Crystal & Space group & System & Functional & Remark & Highest zone-center phonon [cm-1] & experiment \\
\hline
rhombohedral molybdenum disulfide & - & 2 GPa & PET-MAD-S 1.6+D3(BJ) (machine-learned potential) & without LO-TO splitting & 442 & MoS2 (P63/mmc) at ambient pressure: highest zone-centre phonon 470 cm⁻¹ (300 K, infrared reflectivity) \\
γ-titanium aluminide & - & (100)-plane biaxial strain: +2.4% & DFT (PBEsol) & without LO-TO splitting & 285 & - \\
tetragonal MgSrS2 & #123 & - & DFT (PBEsol) & without LO-TO splitting & 305 & - \\
trigonal GaB2N2P & #156 & - & PET-OMat-S (machine-learned potential) & without LO-TO splitting & 1079 & - \\
rhombohedral PdCo3Si4 & #146 & - & PET-OMat-S (machine-learned potential) & without LO-TO splitting & 394 & - \\
alpha-Ti & P63/mmc & -2.4% biaxial strain in the (0001) plane, other dimensions held & EAM (force field) & without LO-TO splitting & 307 & - \\
VO2 & I41/amd & - & DFT (PBE) & without LO-TO splitting & 586 & VO2 (low-temperature phase, P21/c): highest zone-centre phonon 710 cm⁻¹ (infrared-active, E perpendicular to a_m, infrared spectroscopy) \\
monoclinic Ge6C5 & #12 & - & MACE-MPA-0 (machine-learned potential) & without LO-TO splitting & 567 & - \\
PbAl2TiO6 & P4/mmm & - & DFT (PBE) & without LO-TO splitting & 861 & - \\
K4CdAsP & R3m & - & DFT (r2SCAN) & without LO-TO splitting & 335 & - \\
monoclinic Zn2GeP2Br2 & #5 & - & PET-OMat-S+D3(BJ) (machine-learned potential) & without LO-TO splitting & 403 & - \\
orthorhombic Na6Cl5I & #65 & - & DFT (PBEsol) & without LO-TO splitting & 248 & - \\